1. tetragonal AlNiS2 (space group I-42d), (110) facet, 3.7-Å-thick slab: mBEEF highest spin moment of any atom 0.874 Bohr magnetons
2. orthorhombic MoNb2ZrS8 (space group Imm2), point defect H_i^{0}, 24 atoms/cell: HISS highest spin moment of any atom 0.595 Bohr magnetons
3. europium orthovanadate (EuVO4), film, in (001) orientation,, thickness ≈ 11 Å, S substituted for the outermost O: HSEsol (remark: doubtful: the run may have ended in a false, metastable or unconverged electronic or spin state) highest spin moment of any atom 6.438 Bohr magnetons
4. monoclinic CrScNa2Se4 (space group P2/m): LDA+U highest spin moment of any atom 3.242 Bohr magnetons
5. trigonal CrTl2NaCl6 (space group P-3m1), (11-20) facet, 6.9-Å-thick slab: HISS highest spin moment of any atom 2.882 Bohr magnetons
6. cubic Pd3V (space group Pm-3m), point defect Ag_V, substituted fraction x = 1/8: HISS highest spin moment of any atom 2.498 Bohr magnetons
7. monoclinic TaTiO4 (space group P2/c), (001) facet, 5.0-Å-thick slab: DFT (r2SCAN) highest spin moment of any atom 0.415 Bohr magnetons
8. orthorhombic chromium diarsenide (CrAs2) (space group Cmc2_1), (010) facet, 5.7-Å-thick slab: DFT (r2SCAN) highest spin moment of any atom 3.205 Bohr magnetons
9. trigonal MnSrTeO6 (space group P312), (11-20) facet, 5.1-Å-thick slab: DFT (r2SCAN) highest spin moment of any atom 2.332 Bohr magnetons
10. tetragonal RuNiLaBaO6 (space group I-4): DFT (r2SCAN) highest spin moment of any atom 1.780 Bohr magnetons
11. NiCdF4, film, in (010) orientation,, ~10 Å thick ({110} of the parent tetragonal lattice), outermost F replaced by H: HSEsol highest spin moment of any atom 1.788 Bohr magnetons
12. orthorhombic AuURbSe3 (space group Cmcm), (110) facet, 11.9-Å-thick slab: DFT (r2SCAN) highest spin moment of any atom 2.146 Bohr magnetons
13. FeNb2S6 (space group C2/m), sheet, 1 layer: hybrid DFT (HSE06) highest spin moment of any atom 2.603 Bohr magnetons
14. monoclinic PtMnSe4 (space group C2/m), two-dimensional structure, 1L: PBEsol+SOC (remark: not the ground state) highest spin moment of any atom 3.042 Bohr magnetons, maximum magnitude of the site-projected orbital moment 0.030 Bohr magnetons
15. monoclinic cesium plutonyl chloride (Cs2PuO2Cl4) (space group C2/m), (001) facet, 17.7-Å-thick slab: DFT (r2SCAN) highest spin moment of any atom 2.254 Bohr magnetons
16. triclinic CuWO4 (space group P-1): hybrid DFT (HSE06) (remark: not the ground state) highest spin moment of any atom 0.781 Bohr magnetons; vs observed: ordered moment = 0.67 μB (for Cu)
17. Cs3OsO4 (space group I4/mmm): hybrid DFT (HSE06) highest spin moment of any atom 0.603 Bohr magnetons
18. monoclinic GeCu2O4 (space group C2/c): BEEF-vdW highest spin moment of any atom 0.581 Bohr magnetons; vs observed: GeCu2O4 (I41/amd): ordered moment = 0.89 μB (for Cu, 2 K, neutron powder diffraction)
19. monoclinic OsK2Cs2O4 (space group C2/m): SCAN+rVV10 highest spin moment of any atom 1.303 Bohr magnetons
20. NpOI (space group P4/nmm): HISS highest spin moment of any atom 3.437 Bohr magnetons
21. orthorhombic FeCa3N3 (space group Cmcm): MS1 highest spin moment of any atom 2.168 Bohr magnetons
22. tetragonal Co2IrTi3 (space group P4/mmm), (110) facet, 8.3-Å-thick slab: DFT-PBEsol (remark: doubtful) highest spin moment of any atom 0.000 Bohr magnetons, spin polarization P close to the Fermi level -0.10 %
23. monoclinic MnCaCsCl6 (space group C2), (100) facet, 10.4-Å-thick slab: hybrid DFT (HSE06) highest spin moment of any atom 3.860 Bohr magnetons
24. tetragonal NpNa4O5 (space group I4/m), point defect V_O^{0} (5-fold site), 30 atoms/cell: DFT-PBEsol (remark: doubtful) highest spin moment of any atom 1.681 Bohr magnetons
25. monoclinic RuCuBr6 (space group C2/m), two-dimensional structure, 2-layer: HSE06+D3(BJ) highest spin moment of any atom 1.433 Bohr magnetons
26. orthorhombic Co2CuSrF8 (space group Cmmm), (100) facet, 10.2-Å-thick slab: HISS highest spin moment of any atom 2.747 Bohr magnetons
27. orthorhombic Ga2Ca2O5 (space group Ima2), point defect C_O (4-fold site), substituted fraction x = 1/20: DFT (r2SCAN) (remark: doubtful: two programs disagree under PBEsol) highest spin moment of any atom 1.103 Bohr magnetons
28. Ni2SiO4 (space group Fd-3m): SCAN0 highest spin moment of any atom 1.756 Bohr magnetons; vs observed: Ni2SiO4 (Pnma): ordered moment = 2.03 μB (for Ni, 2 K, neutron powder diffraction)
29. triclinic CoBaP2O7 (space group P-1): r2SCAN+rVV10 highest spin moment of any atom 2.632 Bohr magnetons
30. tetragonal CrLi2NaO4 (space group I-42m), (100) facet, 10.0-Å-thick slab: HISS highest spin moment of any atom 0.875 Bohr magnetons
31. monoclinic Fe5O8 (space group C2/m): HSE12s highest spin moment of any atom 4.289 Bohr magnetons
32. trigonal RhRb2F6 (space group P-3m1): AM05 highest spin moment of any atom 0.665 Bohr magnetons